## Sn5S3Se7 (Cm)
PBE+D3(BJ) results
computed smallest direct gap: 0.776 eV

## scandium aluminum oxide (ScAl3O6) (No. 6), in the unit cell of GaAl3O6
DFT (LDA) results
computed smallest direct gap: 3.258 eV

## lithium hafnium molybdenum oxide (Li2HfMoO6) (No. 146)
DFT-PBEsol results
computed smallest direct gap: 3.184 eV

## Sb2S3, ultrathin sheet, uniaxially strained in-plane by +2%, normal to a shortest lattice vector, remaining dimensions unchanged
DFT-HSE06 results
computed smallest direct gap: 2.062 eV

## Li3CuC2O6 (No. 12), at p = 12 GPa
r2SCAN0 results
computed smallest direct gap: 4.240 eV

## lead tin oxide (PbSn3O4) (No. 8), at p = 0.5 GPa
DFT (LDA) results
computed smallest direct gap: 1.452 eV

## MgCdZn2Si2O8 (C2), -1.5% biaxial strain in the (010) plane
WC results
computed smallest direct gap: 2.783 eV

## ZrSi5N8 (No. 82), in the unit cell of GeSi5N8
HSE06@PBE results
computed smallest direct gap: 5.041 eV

## HfO2 (P42/nmc), +1.5% biaxial strain in the (001) plane
DFT-PBE results
computed smallest direct gap: 4.389 eV
expt.: unstrained HfO2 (phase not stated): smallest direct gap 5.9 eV

## In3AlP4 (P-4m2), on the lattice of Ga3AlP4
HSE06@PBE results
computed smallest direct gap: 2.110 eV
expt.: In3AlP4 (alloy, P63mc): band gap 2.05 eV (nanostructure, 300 K, cathodoluminescence)

## cesium palladium carbide (Cs2PdC2) (No. 164)
GW (G0W0@PBE) results
computed smallest direct gap: 2.433 eV

## barium zirconium titanium oxide (Ba3ZrTi2O9) (No. 25)
DFT-HSE06 results
computed smallest direct gap: 4.041 eV

## strontium gallium tantalum oxide (Sr2GaTaO6) (No. 87), (001) biaxial strain, ε = +0.5%
HSE06@PBE results
computed smallest direct gap: 5.904 eV

## silver zinc fluoride (AgZnF3) (No. 62), in the unit cell of NaZnF3
PBE0@PBE results
computed smallest direct gap: 4.279 eV

## aluminum selenide (AlSe), ultrathin sheet
PBEsol+D3(BJ) results
computed smallest direct gap: 2.659 eV

## sodium lutetium oxide (NaLuO2) (No. 166)
PBE0@PBE results
computed smallest direct gap: 6.360 eV

## HfSiC2 (P63mc), -1.5% biaxial strain in the (0001) plane
HSE06@PBE results
computed smallest direct gap: 1.500 eV

## barium titanium tin oxide (Ba2TiSnO6) (No. 123)
PBE0 results
computed smallest direct gap: 4.199 eV

## anatase-type ZrO2, (001) biaxial strain, ε = +2%
GW (G0W0@PBE) results
computed smallest direct gap: 5.656 eV
expt.: unstrained ZrO2 (monoclinic, P21/c): smallest direct gap 5.3 eV (electron energy loss spectroscopy)

## wurtzite AlP
GW (G0W0@PBE) results
computed smallest direct gap: 3.321 eV
expt.: AlP (zincblende, F-43m): smallest direct gap 3.62 eV (298 K)

## KSbO3 (No. 148)
DFT-HSE06 results
computed smallest direct gap: 4.368 eV

## cesium rubidium lithium chloride (CsRbLi4Cl6) (No. 12), (001) biaxial strain, ε = -1%
HSE06@PBE results
computed smallest direct gap: 6.471 eV

## B12GeC2 (No. 8), +1.2% axial strain in the [001] direction
HSE06@PBE results
computed smallest direct gap: 3.107 eV

## HLuO2 (Pmn21)
WC results
computed smallest direct gap: 4.330 eV

## indium aluminum phosphide (InAl2P3) (No. 156), at p = 2 GPa
DFT-HSE06 results
computed smallest direct gap: 2.708 eV

## ordered Si0.875Ge0.125 (No. 215)
DFT (LDA) results
computed smallest direct gap: 0.260 eV

## rhombohedral NaNbO3 (No. 161)
DFT-HSE06 results
computed smallest direct gap: 4.133 eV
expt.: NaNbO3 (Pbcm): smallest direct gap 4.45 eV (295 K, spectroscopic ellipsometry)

## lead hafnium oxide (PbHfO3) (No. 38)
TPSS results
computed smallest direct gap: 2.875 eV
expt.: PbHfO3 (perovskite, Pbam): band gap 3.4 eV (optical measurement)

## HfSSe (No. 156), (0001) biaxial strain, ε = +1.5%
DFT (LDA) results
computed smallest direct gap: 1.041 eV

## lead niobium oxide (Pb3Nb2O8) (No. 5)
PBE+U results
computed smallest direct gap: 3.309 eV

## In3B4N7 (No. 8), at p = 2 GPa
PBE0 results
computed smallest direct gap: 4.256 eV

## ordered Sc0.5Al0.5BN2 (No. 160)
DFT-PBE results
computed smallest direct gap: 2.732 eV